When ordered KCd0.5Zn0.5As in P-6m2 is calculated with DFT (PBEsol), the unit cell dimension a is 4.369 Å, the c-axis lattice parameter is 10.08 Å, the ρ is 4.045 g/cc and the average nearest-neighbor distance is 2.859 Å.
We ran PET-OMAD-S (machine-learned potential) on Tl in P63/mmc (-1% biaxial strain in the (0001) plane) and found that its softest optical mode frequency at q = 0 (negative if unstable) is 25.10 cm⁻¹.
When ordered Ba0.5Sr0.5ZrO3 in P4/mmm is calculated with DFT (PBE), the calculated minimum direct band gap is 3.263 eV.
When FePd2PtNi4 in P4mm is calculated with DFT (PBE), the V/N is 12.8 Å^3/atom.
When LiInTe2 in R3m (+2% biaxial strain in the (0001) plane) is calculated with DFT (PBE), the V/N is 35.1 Å^3/atom.
We ran revPBE on RbFePBr in Cc (remark: doubtful) and found that its formation energy per atom is -0.49 eV atom⁻¹.
When ordered Sn0.75Si0.25O2 in Pmmm (on the lattice of Sn3GeO8) is calculated with DFT (PBEsol), the hole conductivity effective mass (directional harmonic mean) is 1.769 mₑ.
When a sheet of SrZrTe6 (+1.2% biaxial strain in its plane) is calculated with DFT (PBE) (remark: doubtful), the work function is 3.78 eV.
When ordered Zr0.5Ti0.5Ge in Pmma is calculated with DFT (PBE), the formation energy per atom is -0.52 eV atom⁻¹.
When α-quartz SiO2 in P3221 (+1% biaxial strain in the (0001) plane, other dimensions held) is calculated with DFT (PBE), the calculated E_gap is 6.05 eV. Measurements on unstrained SiO2 (quartz, P3121) find a band gap of 9.0 eV (approximate).
When PtNiCu2Al4 in Pmmm (+1% biaxial strain in the (001) plane) is calculated with DFT (PBE), the V/N is 13.5 Å^3/atom.
When NbZn2 in Fd-3m is calculated with DFT (PBE) (remark: doubtful), the density of electronic states g(E) within roughly 0.2 eV on either side of the Fermi level is 0.387 states/eV per atom.
We ran GW (G0W0@PBEsol) on InAlO3 in P6_3/mmc (on the lattice of InGaO3) and found that its calculated E_gap is 3.51 eV.
We ran PET-OMat-S (machine-learned potential) on Fe5B2P in I4/mcm (+1.5% biaxial strain in the (001) plane) and found that its strain energy is 3.814 meV per atom and its mean in-plane stress (negative in compression) is 4.285 GPa.
We ran PET-OMat-S (machine-learned potential) on HfZr2CN2 in Imm2 (+3.6% shear strain between [001] and [100]) and found that its strain energy is 9.121 meV per atom and its tangential stress is 6.649 GPa.
When ordered Zr0.5Hf0.5O2 in P-4m2 (+2% biaxial strain in the (001) plane) is calculated with HSE06@PBE, the calculated minimum direct band gap is 5.997 eV.
When a freestanding sheet of MnBr2 is calculated with DFT (PBE), the unit cell dimension a is 3.886 Å, the average nearest-neighbor distance is 2.704 Å, the vertical distance between the top and bottom atoms is 3.018 Å, the shortest Br nearest-neighbour distance is 2.704 Å and the d_max from Br to its first coordination shell is 2.704 Å.
We ran r2SCAN meta-GGA on Cd2AgIn in F-43m (remark: without LO-TO splitting) and found that its highest-frequency Γ mode without LO–TO splitting is 102 cm⁻¹.
We ran PBE0 on HfSn3O8 in Pm and found that its calculated E_gap is 4.49 eV.
We ran DFT-LDA on Hg2CdTe3 in Imm2 (remark: doubtful: it includes the strain energy of another functional's geometry) and found that its formation energy per atom is -0.17 eV atom⁻¹.
When ordered Ga0.5Al1.5O3 in R-3 is calculated with r2SCAN+rVV10, the calculated minimum direct band gap is 5.598 eV. Experiment gives Ga0.5Al1.5O3 (alloy, R-3c) a band gap of 7.88 eV (film, XPS energy-loss onset).
We ran BLYP+D3(BJ) on KLaSiS4 in P21/m (-0.5% uniaxial strain along [100]) (remark: doubtful) and found that its hole conductivity effective mass (directional harmonic mean) is 0.736 mₑ.
We ran MS2 on tetragonal rutile VO2 (started as P21/c) and found that its density of electronic states g(E) within roughly 0.4 eV on either side of the Fermi level is 0.369 states/eV per atom, its near-EF spin polarization is 99.44 % and its largest on-site spin moment is 1.108 μ_B.
When MnNbO4 in Cmmm (at 15 GPa) is calculated with DFT (PBEsol), the V/N is 9.8 Å^3/atom.